Simulation summary

[r2SCAN] CuAu-type NaBi(110), 12.0 Å thin film: theoretical bandgap = 0.00 eV; vs measured: bulk NaBi (P4/mmm): band gap = 0 eV (a metal, no gap)
[PBE] tetragonal Na4IrO4(001) (space group I4/m, no. 87), 7.1 Å thin film: theoretical bandgap = 0.25 eV